SnGe3Si2N8 [Pm, No. 6] was studied in PET-OMat-S (machine-learned potential), where its volume equals 12.6 Å³ per atom.
Within LDA, ScBN2 [P-6m2, No. 187] is found to have a volume of 12.5 Å³ per atom.
Experimentally, unstrained Li (Fm-3m) has a volume of 21.35 Å³/atom (diffraction). metallic lithium [Fm-3m, No. 225] ((111) in-plane biaxial strain of +2%) was studied in PBE, where its volume equals 21.5 Å³ per atom.
CaAl2SnO6 [R32] was studied in rigid-ion Morse (force field), where its volume equals 10.0 Å³ per atom.
Within LDA, Sr2TiMnO6 [Fm-3m, No. 225] ((001) in-plane biaxial strain of +2.4%) is found to have a volume of 11.3 Å³ per atom.
Experiment gives unstrained Mg2SiO4 (Pnma) a volume of 10.37 Å³/atom (298 K, diffraction). Mg2SiO4 [P-3m1] (+1% uniaxial strain along [0001]) was studied in LDA, where its volume equals 10.2 Å³ per atom.
In the lab, VTe2 (C2/m) shows a volume of 24.47 Å³/atom (diffraction). Within SevenNet-0 (machine-learned potential), 1T-VTe2 [P-3m1] is found to have a volume of 26.7 Å³ per atom.
Within PET-OMat-S (machine-learned potential), MnFe2Pt4Ni5 [Pmmm, No. 47] is found to have a volume of 12.9 Å³ per atom.